Zn$_2$HgMgTe$_4$ (P$\bar{4}$m2, tetragonal), in the unit cell of CdHgZn$_2$Te$_4$ by GGA-PBEsol => lowest optical phonon frequency at Γ (imaginary shown as negative) 28.06 cm⁻¹
SnMg$_2$GeO$_6$ (C2/m, monoclinic) by HSE => calculated smallest direct gap 4.217 eV
GaBrI$_2$ (Cm, monoclinic), in the unit cell of AlBrI$_2$ by BEEF-vdW => calculated energy gap 1.62 eV
VSeBr (P2$_1$/m, monoclinic), external pressure of 4 GPa by r²SCAN+D3(BJ) => magnetization M 0.67 μB per atom
Cu2GaBTe4 (I-4) by r²SCAN => average volume per atom 24.4 Å³/atom
ZnCdMgTeSe$_2$ (Pm, monoclinic) by PET-OMat-S (machine-learned potential) => shear modulus (VRH average) 16.96 GPa, polycrystalline Young's modulus (Hill) 44.98 GPa, frequency of the highest optical mode at Γ in the computed cell 291.5 cm⁻¹, alloy formation enthalpy from the R3m parent compounds MgCdZnTe$_3$ and MgCdZnSe$_3$ 9.343 meV/atom, Hill-averaged Poisson ratio 0.326, longitudinal wave velocity of the polycrystalline aggregate 3.750 km s⁻¹
ordered Ba$_{0.5}$Sr$_{0.5}$Te (R3m, rhombohedral) by AFQMC => crystal binding energy relative to isolated atoms 4.061 eV atom⁻¹
ordered In$_{0.25}$Ga$_{0.75}$Sb (P3m1, trigonal) by HSE12 => calculated smallest direct gap 0.516 eV [lab value: In0.25Ga0.75Sb (alloy, F-43m): band gap 0.5 eV (polycrystal, 300 K, electrical and optical)]
IrMoVTi (F$\bar{4}$3m, cubic) by RPA@r²SCAN => E$_f$ -0.55 eV atom⁻¹
HfTiS4 (P-3m1), +2.4% biaxial strain in the (0001) plane by rev-vdW-DF2 => average volume per atom 21.4 Å³/atom
ZrTiAg (I4mm), +2% uniaxial strain along [100], other dimensions held by r²SCAN => mean distance to the closest neighbouring atom 2.884 angstrom, shortest Ti nearest-neighbour distance 2.840 angstrom, longest Ti–X distance (X = first-shell neighbor) 3.187 angstrom
Ca2PCl (R-3m) by GGA-PBEsol => average volume per atom 24.6 Å³/atom
SnTiO$_4$ (I$\bar{4}$m2, tetragonal) by optB88-vdW => frequency of the highest optical mode at Γ in the computed cell 754.9 cm⁻¹
In$_5$Ga$_2$P$_3$Bi$_4$ (R3m, rhombohedral) by GGA-PBEsol => DOS within ~0.4 eV of E$_F$ 0.212 states/eV per atom, shear modulus (VRH average) 14.90 GPa, polycrystalline Young's modulus (Hill) 40.20 GPa, C$_{11}$ 61.92 GPa, C$_{12}$ 34.37 GPa, C$_{13}$ 31.45 GPa
PdYAs (F$\bar{4}$3m, cubic) by LDA => hole effective mass m$_h$* harmonically averaged over directions 0.118 m0, shear modulus (VRH average) 43.50 GPa, polycrystalline Young's modulus (Hill) 115.7 GPa, C$_{11}$ 160.2 GPa, C$_{12}$ 90.16 GPa
Cd$_2$ZnC$_3$N$_6$ (C2/m, monoclinic), ε$_{biax}$ = -1% in the (010) plane by optPBE-vdW => total energy per atom referenced to zero strain 1.700 meV/atom, average in-plane normal stress (+ tensile, − compressive) -2.028 GPa
MoN (P6$_3$/mmc, hexagonal), uniaxial strain ∥ [0001]: +1% by HSE => lowest optical phonon frequency at Γ (imaginary shown as negative) 119.3 cm⁻¹
CdIn2PbO6 (R-3) by PET-MAD-S 1.6 (machine-learned potential) => average volume per atom 14.3 Å³/atom
BeSiBiSb (Cc, monoclinic) by SCAN+rVV10 => hole effective mass m$_h$* harmonically averaged over directions 0.149 m0, alloy formation enthalpy from the I$\bar{4}$2d parent compounds BeSiSb$_2$ and BeSiBi$_2$ 1.093 meV/atom
Zn$_4$Ag$_2$Au$_4$SrBa (C2/m, monoclinic), external pressure of 3 GPa by r²SCAN (remark: without LO-TO splitting) => top zone-centre optical mode 187 cm⁻¹
Lu3YO (Pm-3m), at 0.5 GPa by GGA-PBEsol => cell parameter a 4.752 angstrom, D$_{calc}$ 9.744 g/cm3, mean distance to the closest neighbouring atom 2.573 angstrom, average Lu-site bond length (2 nearest neighbors) 2.376 angstrom
Al$_6$PtBa (P4/mmm, tetragonal) by SOGGA => DOS within ~0.2 eV of E$_F$ 0.302 states/eV per atom
NiCr$_4$AgS$_8$ (F$\bar{4}$3m, cubic) by PET-OMat-S (machine-learned potential) (remark: without LO-TO splitting) => top zone-centre optical mode 396 cm⁻¹
AuCuSi (F-43m) by SevenNet-l3i5 (machine-learned potential) (remark: without LO-TO splitting) => top zone-centre optical mode 260 cm⁻¹
AgVZr (P4/nmm, tetragonal) by SG4 => E$_f$ -0.02 eV atom⁻¹
CrTa (Pm$\bar{3}$m, cubic) by LDA => E$_f$ -0.02 eV atom⁻¹
Ag$_4$Nb (I4/m, tetragonal) by r²SCAN => DOS within ~0.2 eV of E$_F$ 0.927 states/eV per atom
Zn$_2$MgTe$_3$ (P31m, trigonal) by MN12-SX => calculated smallest direct gap 2.206 eV
Ni$_2$MnSc (P4/mmm, tetragonal) by GGA-PBEsol (remark: doubtful: it relaxed to a cell whose proportions differ from the given one's by over 8%) => average volume per atom 13.1 Å³/atom
scheelite-type VYO$_4$ (I4$_1$/a, tetragonal) by LDA => average volume per atom 11.3 Å³/atom [lab value: VYO4 (I41/amd): volume 13.28 Å³/atom (diffraction)]
RuNb$_2$ (P$\bar{3}$m1, trigonal) by PET-OMAD-S (machine-learned potential) => shear modulus (VRH average) 76.21 GPa, polycrystalline Young's modulus (Hill) 204.1 GPa, C$_{11}$ 309.6 GPa, C$_{12}$ 160.7 GPa, C$_{13}$ 168.0 GPa, C$_{33}$ 294.3 GPa
ZnGeAs2 (I-42d), on the lattice of ZnGeP2 by GW (G0W0@r²SCAN) => calculated energy gap 1.39 eV [lab value: unstrained ZnGeAs2 (I-42d): band gap 1.16 eV (thermal gap, extrapolated to 0 K, conductivity)]